DFT results

Calculations on rutile nickel fluoride with PBE+U yield a maximum spin magnetic moment on a single atom of 1.838 Bohr magnetons. In experiments on it, the ordered moment is 1.96 μB (rutile with small orthorhombic distortion below TN, single crystal, for Ni, 10 K, high-energy nonresonant magnetic x-ray diffraction). With PBE, we obtain for the Ca-Co-Zn-In compound CaCoZnIn₃ [Cmcm] a maximum spin magnetic moment on a single atom of 0.000 Bohr magnetons. Calculations on the Cr-Al-Sn compound Cr₂AlSn₂ [Cmce] with PBE yield a maximum spin magnetic moment on a single atom of 2.020 Bohr magnetons. With PBEsol, we obtain for the vanadium tin sulfide VSnS₄ [P3m1] (-0.75% biaxial strain in the (0001) plane) a maximum spin magnetic moment on a single atom of 1.034 Bohr magnetons. With PBEsol, we obtain for the lanthanum iron aluminum oxide La₃FeAl₂O₉ [P4/mmm] (-1% biaxial strain in the (001) plane) (remark: doubtful) a maximum spin magnetic moment on a single atom of 2.071 Bohr magnetons. Calculations on LiFePO4 [Pnma] (+1% biaxial strain in the (001) plane, other dimensions held) with LAK yield a maximum spin magnetic moment on a single atom of 3.681 Bohr magnetons. As measured, unstrained LiFePO4 (Pnma) has an ordered moment of 4.09 μB (for Fe). With PBEsol, we obtain for spinel GeNi₂O₄ a maximum spin magnetic moment on a single atom of 1.571 Bohr magnetons. As measured, GeNi2O4 (Fd-3m) has an ordered moment of 2.2 μB (spinel, for Ni, neutron diffraction). Calculations on the cobalt nickel titanium oxide CoNiTi₂O₆ [R3] (+1.2% uniaxial strain along [0001]) with r2SCAN (remark: not the ground state) yield a maximum spin magnetic moment on a single atom of 2.521 Bohr magnetons, a strain energy of 0.974 meV/atom and a tension-positive uniaxial stress of 2.596 GPa.